Ba₃In₂Zn in P4/mmm, #123, using the Ba₃Mg₂Zn cell parameters by DFT-LDA → computed band gap 0.00 eV
MoAlN₂ in P3m1, #156 by HSE06 hybrid DFT (remark: doubtful: it includes the strain energy of another functional's geometry) → ΔH_f -0.56 eV per atom
FrCsAt₂ in P4/mmm, #123 by DFT-LDA (remark: doubtful) → hole effective mass (harmonic mean over directions) 0.834 m₀
Sr₂OIBr in Ima2, #46, biaxially strained by +1.5% in the (100) plane, cell otherwise fixed by r2SCAN meta-GGA → average nearest-neighbor distance 2.742 Å, shortest Br–neighbor distance in the first coordination shell 3.179 Å, largest Br–ligand distance in the first coordination shell 3.237 Å
MgBi2O4 in C2/m by r2SCAN meta-GGA → ⟨d_NN⟩ (Mg site, 6-fold coordination) 2.155 Å
FrMnBr₃ in P6₃/mmc, #194 by r2SCAN meta-GGA (remark: not the ground state) → maximum zone-centre vibrational frequency of the computational cell 220.9 cm^-1, largest atomic spin magnetic moment 4.602 Bohr magnetons
RbTaSe₂ in P6̄m2, #187 by PBEsol on HSE06 bands+SOC → isotropic average of the electron mobility at T = 300 K 86.21 cm2/V·s, μ_n (⊥ c, T = 300 K) 81.12 cm2/V·s, μ_e,∥c (300 K) 96.41 cm2/V·s, directionally averaged hole mobility at 300 K 169.0 cm2/V·s, in-plane (ab) hole mobility at 300 K 195.7 cm2/V·s, hole drift mobility μ_p (∥ c, T = 300 K) 115.6 cm2/V·s
wurtzite beryllia in P6₃mc, #186 by HSE06 hybrid DFT → computed band gap 9.53 eV [observed: band gap = 10.5 eV (wurtzite, approximate value)]
titanium(IV) chloride in I4̄2m, #121 by HSE06+D3 → computed smallest direct gap 4.917 eV
Zr₂TaSiC₄ in P3m1, #156 by MACE-MPA-0 (machine-learned potential) (remark: without LO-TO splitting) → highest phonon wavenumber at q = 0 (without LO–TO splitting) 645 cm^-1
Nd₃SrN in Pm3̄m, #221 by DFT (PBEsol) → ΔH_f -0.35 eV per atom
Ge3Si7 in R3m by r2SCAN meta-GGA → computed smallest direct gap 1.471 eV
YZrIn2 in Fm-3m by AM05 → computed band gap 0.00 eV
TaVNi2Al2 in P-4m2 by r2SCAN meta-GGA → lowest optical phonon frequency at Γ (imaginary shown as negative) 133.8 cm^-1
chalcopyrite AIS in I4̄2d, #122, -1% [100] uniaxial strain by HISS → computed smallest direct gap 2.091 eV, strain energy 0.220 meV/atom, uniaxial stress (+ tensile, − compressive) -0.288 GPa [observed: unstrained AgInS2 (I-42d): band gap = 1.87 eV (300 K)]
hcp Ga in P63/mmc by DFT (PBEsol) → crystal density 6.492 g/cm^3, average nearest-neighbor distance 2.909 Å, lattice constant a 2.909 Å, unit-cell edge length c 4.868 Å, ⟨d_NN⟩ (Ga site, 12-fold coordination) 2.933 Å [observed: Ga (complex, Cmce): density = 5.91 g/cm³ (298 K)]
ordered Cd₀.₂Zn₀.₈Se₀.₈Te₀.₂ in R3m, #160, biaxially strained by +0.8% in the (112̄0) plane by DFT (PBEsol) → V/N 24.7 Å3/atom
ordered Zr₀.₅Hf₀.₅GeO₄ in Immm, #71, at a pressure of 5 GPa by r2SCAN meta-GGA → lattice constant a 6.078 Å, cell parameter along the b axis 6.462 Å, unit-cell edge length c 6.604 Å, crystal density 6.952 g/cm^3, average nearest-neighbor distance 1.919 Å, ⟨d_NN⟩ (Hf site, 6-fold coordination) 2.055 Å
ZrIrCoAl in F4̄3m, #216 by DFT-LDA (remark: doubtful: the smearing may have much effect on the result) → net spin moment 0.15 μ_B/atom
Y₄Sn₂N in I4/mmm, #139 by optB86b-vdW → ΔH_f -1.12 eV per atom
HfNi₂Si₂ in I4/mmm, #139 by AM05 → ΔH_f -0.86 eV per atom
trinickel silicide in I4/mmm, #139 by DFT-LDA → computed band gap 0.00 eV [observed: Ni3Si (Pm-3m): band gap = 0 eV (metallic, no gap)]
Mg₃CdZn₂Se₆ in P1, #1 by r2SCAN+rVV10 → V/N 25.1 Å3/atom
TiMoSi₂ in Pmm2, #25 by PET-OMAD-S (machine-learned potential) → V/N 14.2 Å3/atom